First-principles data

1. alpha2-Ti₃Ga, +1.5% [112̄0] uniaxial strain: PET-MAD-S 1.6+D3(BJ) (machine-learned potential) volume per atom 16.0 Å3/atom [observed: unstrained Ti3Ga (P63/mmc): volume 16.54 Å³/atom (diffraction)]
2. CaB₆ (space group Pm3̄m, No. 221): AM05 volume per atom 10.0 Å3/atom [observed: volume 10.21 Å³/atom (diffraction)]
3. InGaAl₂S₆ (space group Cm, No. 8): PBE volume per atom 25.1 Å3/atom
4. Ga5AlN6 (space group Cm), -0.8% biaxial strain in the (001) plane: PBEsol volume per atom 11.1 Å3/atom
5. SnPtS₄ (space group P3m1, No. 156): MACE-MPA-0+D3(BJ) (machine-learned potential) volume per atom 20.6 Å3/atom
6. NbTiN (space group Pmn2₁, No. 31): PET-OMAD-S (machine-learned potential) volume per atom 12.6 Å3/atom
7. MnRu3 (space group P4/mmm): PBE volume per atom 13.4 Å3/atom
8. BaCoP (space group P213): PBE volume per atom 20.9 Å3/atom
9. CaNiCl₅ (space group C2/c, No. 15): PBE volume per atom 22.2 Å3/atom
10. InGaPAs (space group P3m1, No. 156): PBE volume per atom 25.1 Å3/atom
11. Ni₂AgCu₃ (space group Pm, No. 6), (001) in-plane biaxial strain of -1.2%: PET-OMat-S (machine-learned potential) volume per atom 12.2 Å3/atom
12. Hg4SeTe3 (space group R3m): AM05 volume per atom 33.6 Å3/atom
13. ZrOTe (space group F4̄3m, No. 216): r2SCAN volume per atom 21.5 Å3/atom
14. Rb₃CrBr₆ (space group I4/mmm, No. 139): AM05 volume per atom 39.8 Å3/atom
15. Cu₂O (space group Pn3̄m, No. 224), (111) in-plane biaxial strain of -1.2%: optB88-vdW volume per atom 13.3 Å3/atom [observed: unstrained Cu2O (Pn-3m): volume 12.96 Å³/atom (diffraction)]
16. KLiNb2O6 (space group C2), +0.8% biaxial strain in the (001) plane: r2SCAN volume per atom 14.1 Å3/atom